C4H8N2O (P21/c): calculated and measured properties

### Volume
| source | value | notes |
|---|---|---|
| experiment | 8.39 Å³/atom | 298 K, diffraction |
| r2SCAN+rVV10 | 7.32 Å³/atom | calculated |